Calculated properties

ordered Hf0.25Zr0.75Se2 (P-3m1) / optB86b-vdW (remark: doubtful: the gap is so narrow that the bands may be crossed or inverted) / theoretical minimum direct band gap: 0.241 eV
rock-salt MgS (Fm-3m) / PET-OMAD-S (machine-learned potential) (remark: without LO-TO splitting) / highest-frequency Γ mode without LO–TO splitting: 250 1/cm [measured: highest zone-centre phonon = 240 cm⁻¹ (infrared spectroscopy)]
Co3Ag3In2Bi2 (Pmm2) / PET-OMat-S (machine-learned potential) / formation energy per atom: 0.26 eV/atom
ordered Sn0.5Si0.5O2 (P-6m2) / DFT (PBEsol) (remark: without LO-TO splitting) / highest-frequency Γ mode without LO–TO splitting: 1171 1/cm
HfZrN2F2 (P-4m2), under uniaxial strain of +3% in the [110] direction / PET-MAD-S 1.6 (machine-learned potential) / E(ε) − E(0): 12.81 meV per atom / axial stress under uniaxial loading (tensile positive): 11.99 GPa
CuBiCl4 (Cmmm) / rVV10+U (remark: doubtful) / electron effective mass m*: 0.71 mₑ
TlMnZrF7 (Cmcm) / PBE+U / cell volume per atom: 15.9 Å^3/atom [measured: TlMnZrF7 (P21/m): volume = 15.17 Å³/atom (293 K, diffraction)]
Hf2TiCrN4 (P2/m) / DFT (r2SCAN) / formation energy per atom: -1.58 eV/atom
Ta4Ru2C3N3 (P-62m), (10-10)-plane biaxial strain: -1.5% / PET-OMAD-S (machine-learned potential) / cell volume per atom: 10.3 Å^3/atom
Rb5AuSb2 (R-3m) / DFT (PBE) / ρ: 4.236 g/cm^3 / mean distance to the closest neighbouring atom: 3.363 angstrom / cell length a: 6.275 angstrom / unit-cell edge length c: 29.93 angstrom / mean radius of the first coordination shell around the rubidium site: 4.024 angstrom
AlB2As3 (P3m1), (0001)-plane biaxial strain: -0.8% / DFT-LDA / theoretical energy gap: 0.00 eV
Ag3LiS2 (Ibam), under uniaxial strain of -1.5% in the [100] direction / DFT (PBEsol) / cell length a: 6.690 angstrom / b-axis length: 11.94 angstrom / unit-cell edge length c: 6.196 angstrom / ρ: 5.296 g/cm^3 / mean distance to the closest neighbouring atom: 2.354 angstrom / shortest Li–X distance (X in the first shell): 2.418 angstrom
ZrMoN2 (R-3m), P = 20 GPa / DFT (r2SCAN) / cell volume per atom: 10.4 Å^3/atom
Cu2InSb (P4/mmm) / DFT (PBEsol) / ρ: 8.494 g/cm^3 / mean distance to the closest neighbouring atom: 2.877 angstrom / cell length a: 4.333 angstrom / unit-cell edge length c: 3.786 angstrom / mean Cu-site bond distance (CN = 12): 2.940 angstrom
ZrWSi (P3m1) / DFT (PBE) / bulk modulus B: 148 GPa
ordered NiCl1.5Br0.5 (C2/m), +3% equibiaxial strain in (001), other strain components zero / DFT-LDA (remark: doubtful) / electron effective mass m*: 1.24 mₑ
Li2As3 (C2/m) / DFT-LDA / cell volume per atom: 21.6 Å^3/atom
WN2 (P63/mmc) / DFT (PBEsol) / cell length a: 2.905 angstrom / unit-cell edge length c: 7.750 angstrom / ρ: 12.42 g/cm^3 / mean distance to the closest neighbouring atom: 1.626 angstrom [measured: WN2 (hexagonal): density = 7700 kg/m³]
CaSrTi2O6 (P4mm), +3% biaxial strain in the (001) plane / GLLB-SC (remark: doubtful) / harmonic mean of the directional hole effective masses: 1.812 mₑ
ordered Sn0.2Ge0.1Si0.7 (Imm2) / PET-OMat-S (machine-learned potential) / formation energy per atom: 0.10 eV/atom
SrMgVO4 (I4mm) / DFT (r2SCAN) / magnetic moment: 0.14 μB/atom
SnCl2, freestanding sheet / HSE03 / conduction band minimum below the vacuum level: 4.09 eV
InAl2As3 (P3m1), -3% biaxial strain in the (0001) plane, other dimensions held / GFN1-xTB (tight binding) / E(ε) − E(0): 19.58 meV per atom / ⟨σ_∥⟩ (tension positive): -4.924 GPa
monoclinic ZrO2 (P21/c), -2.25% biaxial strain in the (010) plane, other dimensions held / PET-OMat-S (machine-learned potential) / E(ε) − E(0): 13.00 meV per atom / ⟨σ_∥⟩ (tension positive): -7.647 GPa
GaAlO3 (R-3) / SevenNet-0+D3(BJ) (machine-learned potential) / total energy with respect to the R32-ordered phase: -5.608 meV per atom
MoVS4, freestanding sheet, +2% in-plane uniaxial strain perpendicular to the shortest lattice vector / DFT (PBEsol) / cell length a: 3.125 angstrom / b-axis length: 5.559 angstrom / mean distance to the closest neighbouring atom: 2.355 angstrom / thickness excluding van der Waals radii: 3.035 angstrom / shortest Mo–X distance (X in the first shell): 2.386 angstrom / largest Mo–ligand distance in the first coordination shell: 2.396 angstrom
HfTi5O6 (P-6) / LAK / electronic density of states near the Fermi level (within about 0.4 eV): 0.113 states/eV per atom
ordered Hf0.2Zr0.8N (I4/m), under uniaxial strain of -0.5% in the [001] direction / DFT (PBE) / electronic density of states near the Fermi level (within about 0.2 eV): 0.316 states/eV per atom
PdCo3 (Cmmm) / RPBE / formation energy per atom: 0.10 eV/atom
TiO2 (P3121) / DFT (PBEsol) / cell length a: 5.702 angstrom / unit-cell edge length c: 6.262 angstrom / ρ: 2.256 g/cm^3 / mean distance to the closest neighbouring atom: 1.805 angstrom [measured: TiO2 (rutile, P42/mnm): density = 4.26 g/cm³ (specific gravity)]
H4MnO2BrCl (Cm), +1.5% uniaxial strain along [010], other dimensions held / DFT (r2SCAN) / largest local spin magnetic moment μ_spin: 4.564 μB
rock-salt SnP, under uniaxial strain of -1.5% in the [001] direction / DFT (PBEsol) / electronic density of states near the Fermi level (within about 0.2 eV): 0.316 states/eV per atom / E(ε) − E(0): 2.423 meV per atom / axial stress under uniaxial loading (tensile positive): -2.662 GPa